| Compound | Space group | System | Method | Remark | Result | expt. |
|---|---|---|---|---|---|---|
| tetragonal SnVZr | I4/mmm | - | r²SCAN | - | largest atomic moment 1.88 μB; magnetisation 0.00 T; size of the spin polarisation at Fermi level 0.00 %; lead of parallel spins over the best other order -192 meV per magnetic atom | - |
| CaCu2Ge2 | I4/mmm | - | r²SCAN | - | shear modulus 46 GPa; Young's modulus 117 GPa | - |
| defect chalcopyrite manganese selenogallate | - | - | r²SCAN | - | energy of formation -0.79 eV per atom | - |
| orthorhombic Co3Y2Ge5 | Ibam | - | r²SCAN | - | net moment 0.09 μB per atom | - |
| orthorhombic SnPd2Ca2 | Fdd2 | - | r²SCAN | - | energy of formation -0.81 eV per atom | - |
| tetragonal Cd2HgMgSe4 | I-42m | - | HSE06 | - | net moment 0.00 μB per atom | - |
| cubic C4A3 (Ca4Al6O13) | I-43m | (2 1 1) face | r²SCAN | - | surface energy 1.46 J/m² | - |
| orthorhombic In3AgAs2Se2 | Fmm2 | - | r²SCAN+rVV10 | - | density 5.65 g/cm³; energy above competing phases 33 meV/atom; cohesive energy 3.23 eV/atom | - |
| orthorhombic Mo5Nb | Cmmm | - | r²SCAN | - | shear modulus 114 GPa; Young's modulus 298 GPa | - |
| orthorhombic silver(I) selenate (Ag2SeO4) | Fddd | gap: HSE06, wavelength: 589, thickness: 500 | r²SCAN | - | theoretical Kane energy of the transition across the least direct gap 0.00 eV | - |
| orthorhombic Ru2Ge3 | Pbcn | - | r²SCAN | - | volume 15.2 Å³ per atom | volume 15.11 Å³/atom (diffraction) |
| cubic Mo2MgO4 | Fd-3m | - | r²SCAN+U+rVV10 | - | shear modulus 41 GPa; Young's modulus 113 GPa | - |
| rhombohedral HfYAs2 | R-3m | - | r²SCAN | - | shear modulus 68 GPa; Young's modulus 167 GPa | - |
| Rb2HgSe2 | Pbam | (111) surface | r²SCAN+rVV10 | - | surface energy 0.30 J/m² | - |
| MgHgSi2P4 | I-4 | interstitial Ag | r²SCAN, against HSE06's band edges | - | defect's donor level, below the conduction-band bottom 0.21 eV; defect's acceptor level, above the valence-band top 1.99 eV; defect's deepest level, from the nearer band edge 0.21 eV | - |
| cubic InLi (1 1 1) | Fd-3m | - | r²SCAN | - | work function 3.32 eV | - |
| Pd7In | I4/mmm | - | revTPSS | - | energy of formation -0.26 eV per atom | - |
| orthorhombic Rh5Si3 (0 4 1) | Pbam | - | RPBE | on (041), C nearest to Rh, O to Si | barrier to splitting gaseous CO2 in RPBE 0.642 eV | - |
| tetragonal Bi2DyO4Br | P4/mmm | - | HSE06 | 4f levels left out | theoretical band gap 2.30 eV | - |
| monoclinic V3Sr2O9 | Cc | - | r²SCAN+U | - | bulk modulus 90 GPa | - |
| cubic Laves phase Ir2Ca (1 1 1) | - | - | the study of adsorption in BEEF-vdW (on RPBE's structures) | - | spread of the adsorption energy of O over BEEF-vdW's ensemble 0.19 eV; spread of the adsorption energy of CO over BEEF-vdW's ensemble 0.11 eV; spread of the adsorption energy of O less that of CO over BEEF-vdW's ensemble 0.22 eV | - |
| rhombohedral RhTa8 (10-10) | R-3 | - | r²SCAN | - | work function 4.69 eV | - |
| tetragonal ZnNb4Si (2 2 1) | P4/mcc | - | r²SCAN | - | work function 4.03 eV | - |
| monoclinic Ni3La3Si | C2/m | - | r²SCAN | - | volume 22.0 Å³ per atom | - |
| triclinic RuTi15Cu8O40 | P1 | - | HSE06 | the magnetic order is undecided | largest atomic moment 1.08 μB; magnetisation 0.03 T; lead of parallel spins over the best other order -8 meV per magnetic atom | - |
| orthorhombic BaCa2C2O6F2 | Cmcm | - | r²SCAN | - | bulk modulus 66 GPa | - |
| InGa2AlO6 | C2/c | - | r²SCAN, without spin-orbit coupling, over all directions | - | mean electron mass 0.29 electron masses | - |
| monoclinic In2Ba3P4 | C2/c | - | HSE06 | - | theoretical least direct gap 1.82 eV | - |
| monoclinic SnSe5 | C2/m | Na at an interstitial site | the study of a defect (r²SCAN+rVV10, against HSE06's band edges) | - | defect's formation energy in mid-gap, under the growth that favours it 0.21 eV; interstitial's formation energy in mid-gap, from its element -1.98 eV | - |
| monoclinic Mo8Eu4RbCs3O32 | C2 | - | r²SCAN | the magnetic order is undecided | largest atomic moment 5.93 μB; magnetisation 0.36 T; lead of parallel spins over the best other order 0.0 meV per magnetic atom | - |
| cubic NbTl3Te4 | I-43m | - | r²SCANh | - | theoretical band gap 2.12 eV | - |
| tetragonal calcium titanium trioxide | I4/mcm | - | DD-r²SCANH | - | excess of the least direct gap over the band gap by DD-r2SCANH 0.02 eV | - |